Calculated properties

With PET-OMat-S (machine-learned potential), we obtain for CuRuMo3Nb3 (space group Pmm2) a V/N of 16 A^3/atom.
With DFT-PBEsol, we obtain for ordered W0.25Mo0.75 (space group Immm) a V/N of 15 A^3/atom.
Calculations on Ni8Sn (space group I4/mmm) (+3% biaxial strain in the (001) plane) with DFT-HSE06 (remark: doubtful: the cell isn't fully relaxed) yield a V/N of 12 A^3/atom.
Calculations on RhCu2Ga (space group P4/mmm) (+3% uniaxial strain along [110]) with DFT (LDA) yield a V/N of 12 A^3/atom.
Calculations on AlB3As4 (space group R3m) (at 4 GPa) with DFT-r2SCAN yield a V/N of 15 A^3/atom.
Calculations on Zn4OTe2S (space group P-42m) with SevenNet-0 (machine-learned potential) yield a V/N of 22 A^3/atom.
With DFT-PBEsol, we obtain for Ga2SeTe2 (space group Imm2) (at 4 GPa) a V/N of 26 A^3/atom.
With DFT-PBEsol, we obtain for sodium yttrium oxide (space group P63/mmc) (under uniaxial strain of +1% in the [11-20] direction) a V/N of 14 A^3/atom. In experiments on unstrained NaYO2 (C2/c), the volume is 13.62 Å³/atom (diffraction).